Within hybrid DFT (HSE06), LaYBeSiO6 (P4/nmm) is found to have a calculated band gap E_g of 4.35 eV. Experimentally, CaZrO3 (Pnma) has a bulk modulus of 154 GPa. Within r²SCAN, Reuss's bound at 300 K, orthorhombic perovskite calcium zirconium trioxide is found to have a Reuss bulk modulus K_R at 300 K (r2SCAN) of 157.0 GPa. Within TASK, Be2(NH3)B2N2F4 (R3) is found to have an excess of the minimum direct energy gap over E_g (DFT, TASK functional) of 0.00 eV. Within linear response in r²SCAN, Sc5SiSe4 (I4/m) is found to have an electron-phonon coupling strength from r²SCAN with any correction for spin-orbit interaction of 0.34. Within HSEsol, mercury(II) sulfide (HgS) (Pa-3) is found to have a magnetic moment per atom of 0.00 μ_B/atom. Experiment gives BiFeO3 (R3c) a volume of 12.36 Å³/atom (296 K, diffraction). Within r²SCAN+U, super-tetragonal bismuth iron oxide is found to have a cell volume per atom of 13.3 Å3/atom. Within HSE06 with independent particles, MgRu2O8 (P1) is found to have an electronic dielectric constant ε_∞ (HSE06, IPA) of 7.79 and an α at 193 nm based on the HSE06 electronic structure of 60.25 per μm. Within r²SCAN+rVV10, Sr2SbI (R-3m) (temperature: 300) is found to have a max. principal κ_L (300 K, BTE, r2SCAN) of 1.33 W/mK, an isotope-pure κ_ph at T = 300 K, averaged over directions (BTE, r2SCAN) of 1.23 W/mK, a proportion of heat-carrying phonon scattering due to four-phonon interactions in an r2SCAN BTE calculation at 300 K of 15.9 %, a MFP below which phonons contribute 50% of κ_lat at 300 K (r²SCAN, BTE) of 12.8 nm, a κ_L along a at 300 K (BTE, r2SCAN) of 1.33 W/mK and a lattice thermal conductivity along the b axis at 300 K (BTE, r2SCAN) of 1.33 W/mK. Cs7Rb2AuO (Cmcm) was studied in DFT (r2SCAN), where its formation enthalpy equals -0.35 eV per atom. Within r²SCAN+U, BaCo2(PO4)2 (R-3) (remark: the magnetic order is undecided) is found to have a magnetic moment per atom of 0.46 μ_B/atom. Within DFT (r2SCAN), Mg10N (C2/m) is found to have a formation enthalpy of -0.12 eV per atom. 2H-copper indium oxide (temperature: 300, grain: 50) was studied in Boltzmann equation in r²SCAN+U, where its κ_l,avg (300 K, phonon BTE, r2SCAN+U) equals 31.13 W/mK, its lowest directional κ_L at 300 K (r2SCAN+U, phonon BTE) equals 26.43 W/mK, its lattice thermal conductivity anisotropy κ_max/κ_min at 300 K (r2SCAN+U, BTE) equals 1.53, its average frequency-normalised phonon broadening at 300 K from r2SCAN+U Boltzmann transport calculations equals 1.11 %, its relative contribution of phonon coherences to the lattice thermal conductivity at 300 K (BTE, r2SCAN+U) equals 0.53 % and its average lattice thermal conductivity at 300 K for a grain size of 50 nm (r2SCAN+U) equals 10.0 W/mK. Within DFT (r2SCAN), Pr2MgNiO6 (P31c) is found to have a ρ of 6.54 g/cc and an energy relative to competing phases of 53 meV/atom. CsRb5BaSi8O20 (Pm) was studied in DFT (r2SCAN), where its ρ equals 3.52 g/cc, its energy relative to competing phases equals 27 meV/atom and its cohesive energy of the solid equals 5.68 eV per atom. MgHf2N3 (Immm) was studied in r²SCAN, for the best-conducting or the mean polarisation, where its lowest plasmon resonance energy (max-conductivity or avg. polarization) equals 2.34 eV. Nb6IrSi(331) surface (F4_132) was studied in DFT (r2SCAN), where its surface energy per unit area equals 2.62 J m-2.